Simulation summary

| Formula | Symmetry | Case | experimental value | Functional | Remark | Result |
|---|---|---|---|---|---|---|
| Sc$_3$In$_2$GaN$_6$ | P2/m | - | - | DFT-PBEsol | - | transverse elastic wave velocity in the polycrystal 4.452 km/s; θ$_D$ from elastic constants 652.6 K |
| tetragonal AgGaS$_2$ | - | (110) plane strained biaxially by +3% | unstrained AgGaS2 (I-42d): highest zone-centre phonon 368 cm⁻¹ (a transverse E mode) | DFT-PBEsol | without LO-TO splitting | highest Γ-point phonon frequency 335 1/cm |